Simulation summary

With PET-MAD-S 1.6 (machine-learned potential), we obtain for PbGe [P63mc] an atomic volume of 32.2 Å3/atom. With DFT-PBE, we obtain for Y5Fe5Cd [Cmcm] an atomic volume of 20.7 Å3/atom. With SevenNet-l3i5 (machine-learned potential), we obtain for MgCdSn2Se4 [Cmmm] (ε_[001] = +0.8%, uniaxial) an atomic volume of 25.0 Å3/atom. Calculations on copper silver selenide [Cmcm] (pressure: 10 GPa) with DFT-PBEsol yield an atomic volume of 15.0 Å3/atom. When AgCuSe (Pmmn) at ambient pressure is measured, the volume is 17.57 Å³/atom (diffraction). With PET-OMat-S (machine-learned potential), we obtain for Al2AsP [R3m] an atomic volume of 22.2 Å3/atom. Calculations on PbCdS2 [R-3m] with PET-OMAD-S (machine-learned potential) yield an atomic volume of 22.5 Å3/atom. Calculations on Sc2PBr [Fmmm] (pressure: 3 GPa) with SevenNet-l3i5 (machine-learned potential) yield an atomic volume of 20.1 Å3/atom. Calculations on Pb2ZrSnO6 [Fm-3m] with SevenNet-0 (machine-learned potential) yield an atomic volume of 14.4 Å3/atom. Calculations on Ge2ZrSnO6 [R3m] (-1% (10-10) biaxial strain) with DFT-PBEsol yield an atomic volume of 13.7 Å3/atom. With MACE-MPA-0 (machine-learned potential), we obtain for scandium niobate [Pmc21] an atomic volume of 11.5 Å3/atom. With DFT-PBE, we obtain for VZn3 [Pm-3m] (-1.5% (001) biaxial strain) an atomic volume of 13.8 Å3/atom. Measurements on unstrained VZn3 (Pm-3m) find a volume of 14.24 Å³/atom (diffraction). With SevenNet-l3i5 (machine-learned potential), we obtain for cesium thallium trichloride [Fm-3m] an atomic volume of 36.6 Å3/atom.